Calculated properties

compound; space group; system; theory; remark; ω_max(Γ) [1/cm]; measured
hexagonal CoAg3; P-6m2, no. 187; -; MACE-MPA-0 (machine-learned potential); without LO-TO splitting; 182; -
trigonal B3NPAs; P3m1, no. 156; -; PET-MAD-S 1.6 (machine-learned potential); without LO-TO splitting; 1011; -
monoclinic ordered K0.5Na0.5HS; Pm, no. 6; -1% (001) biaxial strain; PBE; without LO-TO splitting; 2569; -
monoclinic HfPtSe4; P2/m, no. 10; -; PET-OMAD-S+D3(BJ) (machine-learned potential); without LO-TO splitting; 232; -
cubic Ga2Ge2O7; Fd-3m, no. 227; -; MACE-MPA-0 (machine-learned potential); without LO-TO splitting; 814; -
α-GeTe; -; under 6 GPa; LDA; without LO-TO splitting; 107; GeTe (rhombohedral ferroelectric, R3m) at ambient pressure: highest zone-centre phonon = 127 cm⁻¹ (Raman scattering)
rhombohedral Rb2Sn2O3; R-3m, no. 166; -; PBE; without LO-TO splitting; 640; -
monoclinic ordered Mg0.5Cd0.25Zn0.25O; Pm, no. 6; -1% (001) biaxial strain; PBEsol; without LO-TO splitting; 595; -
WMoSe3Te; P3m1; +1.6% biaxial strain in the (0001) plane, other dimensions held; rev-vdW-DF2; without LO-TO splitting; 331; -
Ge5Si; P-3m1; -3% biaxial strain in the (0001) plane, other dimensions held; Tersoff (force field); without LO-TO splitting; 462; -
fluorite-type CoSi2; -; under biaxial strain of +1.5% in the (001) plane, other dimensions fixed; PBEsol; without LO-TO splitting; 332; -
CdI2-type MgBr2; -; +0.5% (0001) biaxial strain; PET-MAD-S 1.6+D3(BJ) (machine-learned potential); without LO-TO splitting; 320; -
rhombohedral MgHgCu3S5; R3m, no. 160; -; PET-OMat-S (machine-learned potential); without LO-TO splitting; 365; -
rhombohedral ScIn2AlO6; R3, no. 146; -; MACE-MPA-0+D3(BJ) (machine-learned potential); without LO-TO splitting; 634; -
Bi2CdS4; I-42d; -; PET-OMAD-S (machine-learned potential); without LO-TO splitting; 299; -
Mo2Se2TeS; -; sheet, +3% biaxial strain in its plane; PBE; without LO-TO splitting; 322; -
rhombohedral ZnSiN2; R3m, no. 160; -; PBE+D3; without LO-TO splitting; 999; -
InGaAlSb3; P3m1; -; PBEsol; without LO-TO splitting; 313; -
Cd2STe; P3m1; +1% biaxial strain in the (0001) plane; LDA; without LO-TO splitting; 263; -
monoclinic CSi3O8; C2/m, no. 12; -; MACE-MPA-0 (machine-learned potential); without LO-TO splitting; 1002; -
orthorhombic BiSeCl; Pnma, no. 62; under 6 GPa; PBE; without LO-TO splitting; 225; -
trigonal HfTe2; P-3m1, no. 164; +2% (0001) biaxial strain; PBE+D3(BJ); without LO-TO splitting; 179; -
AlN; -; sheared by +1.2% between the [0001] and [1-100] axes; r²SCAN+D3(BJ)-ATM; without LO-TO splitting; 745; AlN (F-43m): highest zone-centre phonon = 646 cm⁻¹ (film, infrared spectroscopic ellipsometry)
LiPd; P-6m2; +3% biaxial strain in the (10-10) plane; r2SCAN; without LO-TO splitting; 349; -
wurtzite GaSb; -; uniaxial strain ∥ [11-20]: -0.5%; SevenNet-0 (machine-learned potential); without LO-TO splitting; 183; unstrained GaSb (zinc blende, F-43m): highest zone-centre phonon = 225.6 cm⁻¹ (Raman scattering)
BeCdNCl; P3m1; at 5 GPa; PET-OMAD-S (machine-learned potential); without LO-TO splitting; 1156; -
trigonal GeSi5; P3m1, no. 156; +1.5% (0001) biaxial strain; GFN1-xTB (tight binding); without LO-TO splitting; 422; -
Al2S3; Cc; on the lattice of Ga2S3; r2SCAN; without LO-TO splitting; 507; -
tetragonal ordered Cs0.5K0.5Br0.5I0.5; P4mm, no. 99; +1% (100) biaxial strain; PBEsol; without LO-TO splitting; 94; -
orthorhombic SiCO4; Cmmm, no. 65; -; SevenNet-l3i5+D3(BJ) (machine-learned potential); "doubtful: it relaxed to a cell whose proportions differ from the given one's by over 8%; without LO-TO splitting"; 1751; -
alpha-LiBi; -; uniaxial strain ∥ [100]: +1.6%; PBEsol; "doubtful: the k-mesh, or the interpolation on it, may be too coarse; without LO-TO splitting"; 269; -
MoS2; -; atomically thin sheet; PET-OMAD-S (machine-learned potential); without LO-TO splitting; 461; -